formula & space group & case & experimental value & method & remark & result \\
\hline
orthorhombic MnPdPtCo & Pmmm & - & - & PET-OMat-S (machine-learned potential) & not the ground state & volume 13.8 Å³/atom \\
orthorhombic NbHf$_{2}$IrO$_{8}$ & Cmm2 & - & - & TPSS & doubtful: it includes the strain energy of another functional's geometry & formation energy -2.62 eV/atom \\
hexagonal silicon(IV) selenide & P6$_{3}$/mmc & - & SiSe2 (Ibam): volume = 28.28 Å³/atom (diffraction) & PBE+D3(BJ) & - & volume 19.7 Å³/atom \\
tetragonal ordered InP$_{0.5}$As$_{0.5}$ & P$\bar{4}$m2 & - & - & LDA & - & volume 25.8 Å³/atom \\
tetragonal Ga$_{2}$InAlSb$_{4}$ & P$\bar{4}$m2 & -1% biaxial strain in the (100) plane & - & PBE & - & volume 31.3 Å³/atom \\
cementite-type tricobalt carbide & - & - & - & PBEsol & - & longest distance from C to its first shell of neighbours 1.955 Å \\
tetragonal cobalt monosilicide & P4/mmm & - & CoSi (FeSi type, P213): formation enthalpy = -24 kcal/mol & PET-OMat-S (machine-learned potential) & - & formation energy -0.41 eV/atom \\
hexagonal trisodium bismuthide & P6$_{3}$/mmc & - & - & LDA & - & volume 28.8 Å³/atom \\
monoclinic V$_{2}$AuAg$_{3}$O$_{6}$ & Pc & - & - & PBE+U & - & volume 13.8 Å³/atom \\
trigonal TaWS$_{3}$Se & P3m1 & - & - & optB88-vdW & - & density of states within about 0.2 eV of the Fermi level 0.426 states/eV per atom \\
tetragonal PbSnBa$_{2}$O$_{6}$ & P4/mmm & - & - & SevenNet-l3i5 (machine-learned potential) & - & elastic constant C44 66.17 GPa; Poisson's ratio (Hill average) 0.244; longitudinal speed of sound in a polycrystal 5.343 km/s; transverse speed of sound in a polycrystal 3.111 km/s; elastic Debye temperature 410.9 K \\
Co3Se4 & C2/m & - & Co0.75Se (alloy): formation enthalpy = -54.5 kJ/mol (298.15 K, recalculated from high-temperature measurements) & WC & doubtful: it includes the strain energy of another functional's geometry & formation energy -0.21 eV/atom \\
monoclinic Ni$_{2}$Pt$_{2}$SiGe$_{3}$ & Pm & - & - & PET-OMat-S (machine-learned potential) & - & lowest optical phonon at the zone centre (negative if imaginary) 73.32 cm⁻¹ \\
trigonal Zn$_{3}$SnO$_{4}$ & P3m1 & at 2 GPa & - & PBEsol & - & lattice constant a 3.257 Å; lattice constant c 11.32 Å; density 6.050 g/cm³; mean distance to the nearest neighbour 1.998 Å; shortest distance from O to its first shell of neighbours 1.954 Å; longest distance from O to its first shell of neighbours 2.247 Å \\
tetragonal Sn$_{2}$LaKO$_{6}$ & P4/mmm & +2.4% biaxial strain in the (001) plane, other dimensions held & - & r2SCAN & - & mean distance to the nearest neighbour 2.218 Å; shortest distance from Sn to its first shell of neighbours 2.021 Å; longest distance from Sn to its first shell of neighbours 2.096 Å \\
tetragonal WGeSi & I4mm & +1.5% biaxial strain in the (001) plane & - & PBEsol & - & volume 14.5 Å³/atom \\